According to HSE06, an atomically thin sheet of rhombohedral chromium silicon tritelluride (R-3, no. 148) (number of layers: 1) has a theoretical band-gap energy of 1.00 eV. When bulk CrSiTe3 (layered rhombohedral R-3) is measured, the band gap is 0.4 eV (single crystal, 300 K, UV-visible absorption).

At the r²SCAN level, cubic Fe2TiC (Fm-3m, no. 225) (remark: doubtful: the gap is so narrow that the bands may be crossed or inverted) shows a theoretical band-gap energy of 0.10 eV.

At the r²SCAN level, monoclinic Al2InSc3N6 (Cm, no. 8) shows a theoretical band-gap energy of 1.59 eV.

According to PBE, the (100) surface plane of tetragonal Be2CaGe2 (P4/nmm, no. 129) (8.1 Å thick film) has a theoretical band-gap energy of 0.00 eV.

At the GLLB-SC level, an atomically thin sheet of orthorhombic germanium(II) sulfide (number of layers: 1) shows a theoretical band-gap energy of 2.89 eV. In experiments on GeS (Pnma), the band gap is 1.6 eV (nanostructure, 60 layers, absorption edge).

At the HSE06@PBE level, caesium silver antimony chloride double perovskite shows a theoretical band-gap energy of 2.18 eV.

At the HSE06 level, the (11-20) surface plane of rhombohedral B2NP (R3m, no. 160) (8.7 Å thick film) shows a theoretical band-gap energy of 1.10 eV.

At the PBEsol level, the (11-20) surface plane of rhombohedral TaAlCSi (R3m, no. 160) (9.1 Å thick film) shows a theoretical band-gap energy of 0.00 eV.

According to PBE0@PBE, an atomically thin sheet of monoclinic ordered InTe0.25Se0.625S0.125 (Pm, no. 6) (number of layers: 1) has a theoretical band-gap energy of 2.93 eV.

According to PBE+D3(BJ), tetragonal LaTeF (P4/nmm, no. 129) has a theoretical band-gap energy of 0.44 eV.

At the HSE06 level, an atomically thin sheet of orthorhombic ZrGeTe4 (Cmc21, no. 36) (number of layers: 1) shows a theoretical band-gap energy of 1.25 eV. In experiments on bulk ZrGeTe4 (Cmc21), the band gap is 0.5 eV (photoresponse onset).

According to PBEsol, the (010) surface plane of orthorhombic Al3CoTaTi (Amm2, no. 38) (7.3 Å thick film) has a theoretical band-gap energy of 0.00 eV.

At the PBEsol level, the (100) surface plane of orthorhombic titanium orthosilicate (Cmmm, no. 65) (9.4 Å thick film) shows a theoretical band-gap energy of 0.74 eV.

At the optB88-vdW level, tetragonal NbBiSrBaO6 (I-4, no. 82) shows a theoretical band-gap energy of 2.35 eV.

At the HSE06 level, TiGeSi2N4O2 (P1) shows a theoretical band-gap energy of 4.19 eV.

According to HSE06@PBE, the (11-20) surface plane of wurtzite boron nitride (11.5 Å thick film) has a theoretical band-gap energy of 5.45 eV. When bulk BN (phase not stated) is measured, the band gap is 6.4 eV (300 K, indirect).

At the GW (G0W0 from PBE) level, monoclinic ordered Hf0.25Zr0.75O2 (C2/m, no. 12) shows a theoretical band-gap energy of 5.24 eV.

At the AM05 level, the (010) surface of SiSn (Cm) (6.3 Å film, hydrogen-capped) shows a theoretical band-gap energy of 1.31 eV.

At the optB88-vdW level, monoclinic ordered W0.5Mo0.5Se2 (C2/m, no. 12) shows a theoretical band-gap energy of 0.80 eV. Measurements on W0.5Mo0.5Se2 (monolayer, P63/mmc) find an optical gap of 1.63 eV (monolayer, 12 K, photoluminescence).

At the HSE06@PBE level, the (100) surface plane of orthorhombic ordered Cs0.5Rb0.5O (Imm2, no. 44) (8.4 Å thick film) shows a theoretical band-gap energy of 2.35 eV.

At the PBEsol level, the (100) surface of Ga2Al3Sb5 (Imm2) (4.4 Å film) shows a theoretical band-gap energy of 1.23 eV.

According to GLLB-SC, monoclinic SnPbBr4 (C2/m, no. 12) has a theoretical band-gap energy of 3.73 eV.

According to PBE, hexagonal AuPt (P-6m2, no. 187) has a theoretical band-gap energy of 0.00 eV. Experimentally, Au0.5Pt0.5 (alloy) has a band gap of 0 eV (metallic, no gap).

According to HSE06@PBE, an atomically thin sheet of monoclinic Hf3S4Se2 (C2/m, no. 12) (2 ML) has a theoretical band-gap energy of 1.57 eV.

According to PBE, tetragonal SnTiHf2Pb4O12 (I4mm, no. 107) has a theoretical band-gap energy of 2.37 eV.

At the PBE0 level, the (010) surface plane of monoclinic ordered Cd0.75Zn0.25O (C2/m, no. 12) (4.9 Å thick film) shows a theoretical band-gap energy of 1.66 eV. In experiments on bulk Cd0.75Zn0.25O (alloy, Fm-3m), the optical gap is 2.8 eV.

According to PBE, orthorhombic TaScN2O (Cmmm, no. 65) has a theoretical band-gap energy of 1.46 eV.

According to LDA, a (111) film of Cs2GeCl6 (about 11 Å thick, with Ag for the outermost Cs) has a theoretical band-gap energy of 1.39 eV.

According to HSE03, monoclinic Si3Ge2Sn (Cm, no. 8) has a theoretical band-gap energy of 0.58 eV.

At the PBEsol level, the (001) surface plane of cassiterite (tin(IV) oxide) (4.8 Å thick film) shows a theoretical band-gap energy of 0.55 eV. Measurements on SnO2 (P42/mnm) find a band gap of 3.7 eV (n-type).

According to HSE06, the (100) surface plane of tetragonal aluminium orthovanadate (I-4m2, no. 119) (7.4 Å thick film) has a theoretical band-gap energy of 2.68 eV.

At the AM05 level, the (10-10) surface plane of elemental ruthenium (9.3 Å thick film) shows a theoretical band-gap energy of 0.00 eV. As measured, bulk Ru (hexagonal, P63/mmc) has a band gap of 0 eV (a metal, no gap).